Simulation summary

Q: What does HSE06@PBE give for tetragonal PtLi2F6 (space group P42/mnm) (+3% biaxial strain in the (001) plane)?
A: The calculated band gap is 4.67 eV.

Task: estimate the DFT (PBEsol) result for InGaP2 (space group P3m1).
Answer: lowest Γ-point phonon frequency excluding acoustic modes (imaginary reported as negative) 60.56 cm⁻¹

Q: What does DFT (r2SCAN) give for BaCd2P2 (space group P-3m1)?
A: The E_f is -0.74 eV/atom.

Task: estimate the PET-OMat-S+D3(BJ) (machine-learned potential) result for K4CdAsP (space group R3m).
Answer: lowest Γ-point phonon frequency excluding acoustic modes (imaginary reported as negative) 41.44 cm⁻¹

Task: estimate the vdW-DF result for 1T-RhTe2 (space group P-3m1) (remark: doubtful: it relaxed to a cell whose proportions differ from the given one's by over 8%).
Answer: E_f -0.29 eV/atom

Task: estimate the DFT (LDA) result for rutile-type RuO2.
Answer: E_f -1.60 eV/atom
In the lab, it shows a formation enthalpy of -72 kcal/mol (298 K).

Task: estimate the rigid-ion Morse (force field) result for cubic perovskite TiBaO3 (+0.75% shear strain between [110] and [001]).
Answer: lowest Γ-point phonon frequency excluding acoustic modes (imaginary reported as negative) 189.5 cm⁻¹

Task: estimate the PET-OMat-S+D3(BJ) (machine-learned potential) result for rhombohedral Sb2Te3 (space group R-3m) (+2% biaxial strain in the (0001) plane, other dimensions held) (remark: without LO-TO splitting).
Answer: ω_max(Γ) 158 cm⁻¹
When unstrained Sb2Te3 (rhombohedral, R-3m) is measured, the highest zone-centre phonon is 165 cm⁻¹ (Raman spectroscopy).